Calculated properties

HSE06 gives Ag2Se (space group Pn-3m) a bulk modulus B0 of 36 GPa. HSE06 predicts that CaLi4P2 (space group R-3m) has a calculated Eg (direct) of 2.815 eV and an optical transition energy (median) of 4.962 eV. MACE-MPA-0 (machine-learned potential) predicts that tetragonal Cd4HgO5 (space group I4/m) has a lowest ω_opt(Γ) (< 0 if imaginary) of 74.70 cm-1. r2SCAN predicts that InGeP (space group P63mc) (-4.5% biaxial strain in the (11-20) plane, other dimensions held) has a calculated band gap Eg of 0.0 eV. HISS gives monoclinic MnFe8Pt3 (space group P2/m) (remark: not the ground state; doubtful: the cell isn't fully relaxed) a mean density of states in a window of roughly ±0.4 eV centred on EF of 0.282 states/eV per atom, a DOS spin polarization near EF of -38.92 % and a max. atomic spin moment ms of 4.282 Bohr magnetons. PBEsol predicts that tetragonal Mn5In2Al (space group I4/mmm) has a polycrystalline shear wave velocity of 2.930 km s⁻¹ and a θD from the mean sound velocity of 405.7 K. r2SCAN gives In3BN2P2 (space group P3m1) a lattice constant a of 3.591 Å, a c lattice constant of 12.22 Å, a ρ of 5.415 g/cm³, a mean nearest-neighbour (NN) spacing of 2.047 Å, a smallest first-neighbour distance of indium of 2.130 Å and a longest In bond length in the first coordination shell of 2.204 Å. LDA+U gives hexagonal AmI3 (space group P6_3/m) a magnetic moment per atom of 1.5 Bohr magnetons per atom. r2SCAN-L gives tetragonal IrPt (space group I4_1/amd) a mean density of states in a window of roughly ±0.2 eV centred on EF of 1.249 states/eV per atom and a ⟨vF⟩ of 4.165 10⁵ m/s. PBEsol predicts that tetragonal Nb2MnRu3 (space group P4/mmm) (remark: not the ground state) has a magnetic moment per atom of 0.7 Bohr magnetons per atom. TPSS gives orthorhombic BaPbSn2O6 (space group Pmm2) an electron band mass of 0.24 m₀. HSE06 predicts that trigonal Ta3Cr2Mo4 (space group P-3m1) has a V/N of 15 Å³/atom. HSE06 predicts that tetragonal Pd2CuGa (space group P4/mmm) (ε_biax = +0.8% in the (001) plane) has a V/N of 14 Å³/atom. LDA gives hexagonal Nb4Au3 (space group P6/mmm) a V/N of 17 Å³/atom. N12 gives orthorhombic CdHgZn2S4 (space group Aem2) an electron band mass of 0.15 m₀. HSE06 gives TiCo6Si5 (space group Cmmm) (at 6 GPa) a mean density of states in a window of roughly ±0.4 eV centred on EF of 0.151 states/eV per atom, a DOS spin polarization near EF of 98.49 % and a max. atomic spin moment ms of 1.210 Bohr magnetons. HSE06 gives monoclinic Cu4AgSn (space group C2) a V/N of 15 Å³/atom. PBEsol gives hexagonal ScCl3 (space group P6_3/m) a calculated band gap Eg of 3.1 eV. CHGNet 0.3.0 (machine-learned potential) gives B1 InN a V/N of 13 Å³/atom. In experiments on InN (P63mc), the volume is 15.39 Å³/atom (diffraction). optB86b-vdW gives RhGe (space group Pnma) (+2.25% shear strain between [010] and [001]) a mean density of states in a window of roughly ±0.2 eV centred on EF of 0.485 states/eV per atom, an energy difference ΔE with respect to the unstrained lattice of 1.738 meV/atom and a τ of 1.615 GPa. r2SCAN0 gives orthorhombic HgWO4 (space group Cmcm) a calculated Eg (direct) of 3.514 eV. PBEsol predicts that PbHg2STe2 (space group P3m1) has a ΔHf of -0.2 eV/atom. MVS predicts that orthorhombic Sb2S2Se (space group Immm) has a calculated band gap Eg of 0.3 eV. As measured, Sb2S2Se (alloy, Pnma) has a band gap of 1.42 eV (film, optical transmission). r2SCAN gives tetragonal Ge9Sn (space group I-4) (ε_biax = -1.6% in the (001) plane) a lattice constant a of 8.965 Å, a c lattice constant of 5.832 Å, a ρ of 5.472 g/cm³, a mean nearest-neighbour (NN) spacing of 2.460 Å, a smallest first-neighbour distance of germanium of 2.442 Å and a longest Ge bond length in the first coordination shell of 2.609 Å.